Simulation summary

formula  space group  case  method  mean atomic volume [Å^3/atom]  experimental value
rhombohedral Co1 Ge4 Ni3  R3  -  BLYP  15  -
NaAgF2  P3m1  -  PBE  14  -
orthorhombic hafnium disilicide (HfSi2)  Immm  -  r2SCAN  16  HfSi2 (Cmcm): volume 16.23 Å³/atom (diffraction)
orthorhombic C1 Hf2 Mo1 N2  Imm2  -  PW91  12  -
orthorhombic C2 N3 Nb6 Si1  Amm2  -  r2SCAN  12  -
Sr3SiSe  P3m1  at 1 GPa  PET-OMat-S (machine-learned potential)  34  -
tetragonal Hf1 O6 Sr2 Ti1  P4/mmm  at 3 GPa  revPBE  13  -
calcite-type scandium borate  R-3c  -  SCAN  10  volume 9.93 Å³/atom (diffraction)
trigonal Al1 Ga1 In1 Sb3  P3m1  -  PET-OMat-S (machine-learned potential)  32  -
ε-InSe  P-6m2  +2% biaxial strain in the (0001) plane  PBE+D3(BJ)  30  -
trigonal ordered Cd0.5Zn0.5S  P3m1  -  LDA  21  -
cubic Ag3 Hg1  Pm-3m  -  revPBE  19  -
rhombohedral Ge3 Se3 Sn2 Te2  R3m  -  PBE  28  -
trigonal Ag2 H1  P-3m1  -  PET-OMAD-S (machine-learned potential)  12  -
Au5Bi  R32  -0.8% uniaxial strain along [1-100]  PBE+D3  20  -
anatase TiO2  I41/amd  at 3 GPa  SevenNet-l3i5+D3(BJ) (machine-learned potential)  11  TiO2 (I41/amd) at ambient pressure: volume 11.17 Å³/atom (diffraction)
monoclinic Ge3 Si2 Sn1  Cm  Cm order  MACE-MPA-0 (machine-learned potential)  24  -
Ba2HfZrSe6  P-3m1  -  SevenNet-l3i5 (machine-learned potential)  29  -
rhombohedral Mg1 Ni1 O2  R-3m  -  PBEsol  9  -
trigonal Mg1 Se3 Te3 Zn5  P3m1  -  PBEsol  26  -
ReMnPt4Ga2  R-3m  at 1.5 GPa  PET-OMat-S (machine-learned potential)  15  -
trigonal C2 Cs2 Pt1  P-3m1  -  r2SCAN  29  volume 28.71 Å³/atom (diffraction)
Ir4GeSi3  Pm  -  PBE  15  -
monoclinic Pt1 Se8 Sn3  C2/m  -  LDA  24  -
trigonal Mo1 Nb1 S1 Se3  P3m1  -  PBE+D3(BJ)  20  -
hexagonal gadolinia  P-3m1  -  PBEsol  14  Gd2O3 (Ia-3): volume 15.70 Å³/atom (diffraction)
rhombohedral Cd3 Se1 Te3 Zn1  R3m  at 1.5 GPa  PET-OMat-S (machine-learned potential)  32  -
tetragonal Ba1 Ca1 O6 Sn2  P4/mmm  -  MACE-MPA-0 (machine-learned potential)  14  -
rock salt rubidium chloride  -  -  PET-MAD-S 1.6 (machine-learned potential)  36  volume 35.63 Å³/atom (diffraction)
monoclinic Al2 Ga1 N4 Sc1  Pm  -0.8% biaxial strain in the (001) plane  PET-MAD-S 1.6 (machine-learned potential)  12  -
MgZnO2  Cm  at 2 GPa  PBEsol  12  -
rhombohedral Au4 C3  R-3m  -  PBEsol  14  -